First-principles data

We ran GGA-PBEsol on tetragonal Ag3CuS2 (space group I4_1/a, no. 88) (-1.6% (001) biaxial strain) (remark: doubtful: the result may have an error that comes from the set-up or the analysis) and found that its electron effective mass is 0.80 m_e.

We ran r²SCAN-L on CdYPd5AsP (space group P4mm) and found that its density of states within about 0.2 eV of the Fermi energy is 0.262 states/eV per atom.

When Ca3Sc2Cr2As2O5 (space group I4/mmm) is calculated with GGA-PBEsol, the formation enthalpy is -2.28 eV per atom.

When orthorhombic BiHf4Ni4Sb3 (space group Fmm2, no. 42) is calculated with LDA, the density of states within about 0.4 eV of the Fermi energy is 0.604 states/eV per atom.

We ran r²SCAN on AuCu2Al (space group P4/mmm) and found that its volume per atom is 13.7 Å^3/atom.

When monoclinic Ag3PtZn (space group Cm, no. 8) is calculated with r²SCAN, the ρ_calc is 12.00 g/cm3, the ⟨d_NN⟩ is 2.701 angstrom, the lattice parameter a is 8.729 angstrom, the b-axis length is 12.42 angstrom, the c lattice constant is 6.245 angstrom and the conventional-cell β is 134.3 degrees.

When hexagonal Ba4O9Ta2 (space group P6_3/m, no. 176) (under 8 GPa) is calculated with LDA, the calculated VBM–CBM gap is 4.03 eV.

Experimentally, unstrained Ag3PS4 (Pmn21) has an optical gap of 2.43 eV (at room temperature, by diffuse reflectance). When orthorhombic Ag3PS4 (silver orthothiophosphate) (space group Pmn2_1, no. 31) ([001], [010] shear strain component = +6.75%) is calculated with B3LYP, the calculated lowest direct bandgap is 2.590 eV.

We ran r²SCAN+rVV10 on SrPdNiAl5 (space group Imm2) and found that its formation enthalpy is -0.57 eV per atom.

When trigonal ordered MnSe0.5Te0.5 (space group P3m1, no. 156) is calculated with LDA (remark: not the ground state; without LO-TO splitting), the highest phonon wavenumber at q = 0 (without LO–TO splitting) is 229 cm^-1.

We ran PET-OMAD-S (machine-learned potential) on rhombohedral ordered In0.375Ga0.625As (space group R3m, no. 160) (ordering with R3m symmetry, 12% of pairs unlike) and found that its volume per atom is 24.8 Å^3/atom.

When Y2PbC (space group P63/mmc) (on the lattice of Y2SnC) is calculated with GGA-PBEsol, the bulk elastic modulus is 88 GPa.